Computed values

Q: What does optB86b-vdW give for orthorhombic silicon diselenide?
A: The theoretical minimum vertical gap between the valence and conduction bands is 1.71 eV.

Task: estimate the hybrid DFT (HSE06) result for chalcopyrite AgGaS2 in I-42d.
Answer: theoretical minimum vertical gap between the valence and conduction bands 2.24 eV
Experimentally, it has a band gap of 2.64 eV (chalcopyrite).

Task: estimate the rev-vdW-DF2 result for vacancy-ordered double perovskite Cs2SnBr6 in Fm-3m.
Answer: theoretical minimum vertical gap between the valence and conduction bands 1.05 eV

Q: What does PBE0 give for B1 cadmium oxide?
A: The theoretical minimum vertical gap between the valence and conduction bands is 2.92 eV.
Experimentally, CdO (Fm-3m) has a smallest direct gap of 2.26 eV (polycrystal, optical, degenerate n-type, annealed at 900 C, Burstein shifted, photocurrent spectroscopy).

Task: estimate the G₀W₀@PBE result for K3B6O10Br in R3m, rhombohedral (r²SCAN-relaxed geometry).
Answer: theoretical minimum vertical gap between the valence and conduction bands 8.33 eV

Task: estimate the hybrid DFT (HSE06) result for Pb2(VO)3(SeO3)5 in Pnma, orthorhombic.
Answer: theoretical minimum vertical gap between the valence and conduction bands 3.97 eV

Q: What does optB86b-vdW give for alpha-tin monoselenide in Pnma, orthorhombic?
A: The theoretical minimum vertical gap between the valence and conduction bands is 0.69 eV.
Experimentally, SnSe (Pnma) has a smallest direct gap of 1.3 eV (bulk).

Task: estimate the PBE0 result for Tl2Cu2SnS4 in Ibam, orthorhombic.
Answer: theoretical minimum vertical gap between the valence and conduction bands 2.44 eV

Task: estimate the r2SCAN0 result for Ca2Mg5Si8O22(OH)2 in C2/m, monoclinic.
Answer: theoretical minimum vertical gap between the valence and conduction bands 8.15 eV

Q: What does G₀W₀@r2SCAN give for Hg3AsS4Br in P63mc, hexagonal (r²SCAN-relaxed geometry)?
A: The theoretical minimum vertical gap between the valence and conduction bands is 2.91 eV.

Q: What does HSEsol give for zincblende boron phosphide?
A: The theoretical minimum vertical gap between the valence and conduction bands is 4.34 eV.
When BP (F-43m) is measured, the smallest direct gap is 4.25 eV (film, photo- and electroreflectance).

Task: estimate the DFT (PBEsol) result for cubic mercuric fluoride.
Answer: theoretical minimum vertical gap between the valence and conduction bands 0.80 eV

Q: What does B3LYP give for FeTe2O5Br in P21/c, monoclinic?
A: The theoretical minimum vertical gap between the valence and conduction bands is 2.88 eV.

Q: What does HSE06, corrected for spin-orbit coupling give for K3Ta2AsSe11 in Cc, monoclinic?
A: The theoretical minimum vertical gap between the valence and conduction bands is 2.06 eV.

Q: What does r2SCAN0 give for K2ZnSn2Se6 in P4/ncc, tetragonal (lattice parameters and atomic positions from r2SCAN+rVV10)?
A: The theoretical minimum vertical gap between the valence and conduction bands is 3.44 eV.

Task: estimate the r2SCAN0 result for Tl6SI4 in P4/mnc, tetragonal.
Answer: theoretical minimum vertical gap between the valence and conduction bands 3.08 eV
As measured, it has a band gap of 2.1 eV.